SeS$_{2}$ (selenium disulfide) (C2, no. 5), +1.5% uniaxial strain along [010] | r2SCAN+D3(BJ) (remark: doubtful: two programs disagree under rev-vdW-DF2) | b 4.401 Å
Hg$_{3}$GeO$_{4}$ (P1, no. 1) | rVV10 (remark: doubtful) | b 5.611 Å
SrLaAu$_{4}$ (Cmmm, no. 65) | r²SCAN (remark: doubtful: two programs disagree under PBEsol) | b 8.291 Å
epsilon-Au$_{3}$In, -2% uniaxial strain along [001] | r²SCAN | b 6.100 Å | volumetric mass density 15.96 g/cc | ⟨d$_{NN}$⟩ 2.909 Å | mean ε$_{trans}$ 0.864 % [experimental value: Au3In (Pmmn): a = 4.746, b = 5.864, c = 5.168 Å (diffraction, on the paper's own axes)]
Ba$_{3}$Sn$_{2}$O$_{7}$ (Cmmm, no. 65), +2% biaxial strain in the (001) plane | r²SCAN (remark: doubtful: two programs disagree under PBEsol) | b 22.68 Å
HgMoO$_{4}$ (mercury(II) molybdate) (C2/c, no. 15) | r²SCAN | b 6.136 Å | lattice parameter c 5.139 Å | volumetric mass density 7.241 g/cc | ⟨d$_{NN}$⟩ 1.845 Å | interaxial angle β in the conventional cell 111.6 degrees | d$_{min}$(Mo–first shell) 1.721 Å [experimental value: a = 11.282, b = 6.055, c = 5.154 Å (structure determination, on the paper's own axes)]
ScAlN$_{2}$ (Pmc2$_{1}$, no. 26), -0.75% uniaxial strain along [010] | GGA-PBEsol (remark: doubtful) | b 6.056 Å | lattice parameter c 4.567 Å | mean ε$_{trans}$ 0.534 %
CO2 (Pnma), at 3 GPa | r2SCAN+D3(BJ) | b 4.801 Å | lattice parameter c 3.425 Å | volumetric mass density 2.076 g/cc | ⟨d$_{NN}$⟩ 1.159 Å | d$_{min}$(O–first shell) 1.159 Å | maximum distance from O to its first-shell neighbors 1.159 Å [experimental value: CO2 (solid, Pa-3) at ambient pressure: density 1.56 g/cm³ (solid)]
RbK2F3 (Immm, No. 71) | r²SCAN | b 5.117 Å | lattice parameter c 13.27 Å | volumetric mass density 2.919 g/cc | ⟨d$_{NN}$⟩ 2.581 Å | K–neighbour distance averaged over the 5 closest atoms 2.562 Å
Be$_{2}$F$_{3}$I (Cm, no. 8) | HSE06+D3 | b 4.628 Å | volumetric mass density 2.774 g/cc | ⟨d$_{NN}$⟩ 1.700 Å | interaxial angle β in the conventional cell 109.9 degrees
PdSe$_{2}$Br$_{2}$Cl$_{4}$ (P-1, no. 2) | r2SCAN+D3(BJ) (remark: doubtful) | b 6.594 Å
ScPtF$_{6}$ (P-1, no. 2) | r²SCAN (remark: doubtful) | b 5.152 Å